PET-OMat-S (machine-learned potential) predicts that In2BSb3 (space group Imm2) has a volume of 29 Å³/atom.
HSE06@PBE gives magnesium metastannate (MgSnO3) (space group #155) (under uniaxial strain of +2.4% in the [11-20] direction) a calculated energy gap of 3.8 eV. Experiment gives MgSnO3 (phase not stated) an optical gap of 3.38 eV (film, direct allowed, spray-deposited from 1:1 Mg:Sn solution, annealed at 500 C, Tauc plot).
GFN1-xTB (tight binding) predicts that titanium dioxide (TiO2) (space group #180) (-2% (10-10) biaxial strain) has a volume of 17 Å³/atom. As measured, unstrained TiO2 (P42/mnm) has a volume of 10.38 Å³/atom (diffraction).
PET-OMat-S (machine-learned potential) predicts that ScVHg (space group #107) (remark: not the ground state) has a ΔE_f of 0.1 eV atom⁻¹.
PBEsol gives rock-salt magnesium sulfide (+2% (001) biaxial strain) a m_e* of 0.35 m_e.
B3LYP gives SC16 GaAs (space group Pa-3) (remark: doubtful: the run may have ended in a false, metastable or unconverged electronic or spin state) a calculated smallest direct gap of 0.575 eV. In experiments on GaAs (F-43m), the band gap is 1.43 eV (bulk).
MACE-MPA-0 (machine-learned potential) predicts that BaSrSn2S6 (space group #187) (remark: without LO-TO splitting) has a highest optical phonon frequency at Γ of 328 1/cm.
PBE predicts that SnSi3C4 (space group #215) has a m_h* (harmonic average over directions) of 0.601 m_e.